Calculated properties

TiHfMg2O6 (space group P4/mmm, no. 123) was studied in PBEsol (remark: doubtful), where its directional harmonic mean hole mass ⟨1/mh*⟩⁻¹ equals 1.544 m0.
ordered Ba0.5Sr1.5S3 (space group Imm2, no. 44) was studied in PBEsol (remark: doubtful), where its directional harmonic mean hole mass ⟨1/mh*⟩⁻¹ equals 1.012 m0.
Within PBEsol, FeLiF4 (space group Cmmm, no. 65) (remark: not the ground state; doubtful) is found to have a directional harmonic mean hole mass ⟨1/mh*⟩⁻¹ of 2.505 m0.
ordered SnSe1.25S0.75 (space group Cm, no. 8) was studied in vdW-DF2, where its directional harmonic mean hole mass ⟨1/mh*⟩⁻¹ equals 0.720 m0.
Within r2SCAN, tetragonal perovskite SnSrO3 (remark: doubtful) is found to have a directional harmonic mean hole mass ⟨1/mh*⟩⁻¹ of 1.797 m0.
Ga2InN3 (space group Cm, no. 8) was studied in PBE, where its directional harmonic mean hole mass ⟨1/mh*⟩⁻¹ equals 0.261 m0.
Within PBEsol, Li3NaCs4Si2O8 (space group P1, no. 1) (remark: doubtful) is found to have a directional harmonic mean hole mass ⟨1/mh*⟩⁻¹ of 4.375 m0.
Within PBEsol, Zr2HfCaBa2O9 (space group Amm2, no. 38) (remark: doubtful) is found to have a directional harmonic mean hole mass ⟨1/mh*⟩⁻¹ of 1.287 m0.
An ultrathin sheet of 2H-CdI2 (4-layer) was studied in LAK, where its directional harmonic mean hole mass ⟨1/mh*⟩⁻¹ equals 0.613 m0.
Within LDA, GeBi2Se2Te2 (space group R3m, no. 160) (remark: doubtful: the gap is so narrow that the bands may be inverted) is found to have a directional harmonic mean hole mass ⟨1/mh*⟩⁻¹ of 0.077 m0.
InAlSc2Y2N6 (space group C2, no. 5) was studied in mBJ, where its directional harmonic mean hole mass ⟨1/mh*⟩⁻¹ equals 0.655 m0.
InSe (space group R3m, no. 160) was studied in GLLB-SC, where its directional harmonic mean hole mass ⟨1/mh*⟩⁻¹ equals 0.180 m0. In the lab, it shows a hole mass of 0.17 m_e (gamma-rhombohedral, along c, quoted measured value from earlier work).
ordered In0.5Ga0.5Se (space group P-3m1, no. 164) was studied in PBE+D3(BJ), where its directional harmonic mean hole mass ⟨1/mh*⟩⁻¹ equals 0.135 m0.
HfTiS4 (space group Pc) was studied in PBE, where its directional harmonic mean hole mass ⟨1/mh*⟩⁻¹ equals 0.440 m0, its polycrystalline shear modulus in the Voigt-Reuss-Hill approximation equals 40.87 GPa, its VRH-averaged elastic modulus E equals 106.5 GPa, its Poisson's ratio from the Hill-averaged bulk and shear moduli equals 0.303 and its longitudinal sound velocity vl (polycrystalline) equals 5.262 km s⁻¹.
Al3In2P2As3 (space group Cm, no. 8) was studied in PBE+D3(BJ), where its directional harmonic mean hole mass ⟨1/mh*⟩⁻¹ equals 0.200 m0.
orthorhombic MnCu2GeS4 was studied in PBE (remark: doubtful: the gap is so narrow that the bands may be inverted), where its directional harmonic mean hole mass ⟨1/mh*⟩⁻¹ equals 0.323 m0.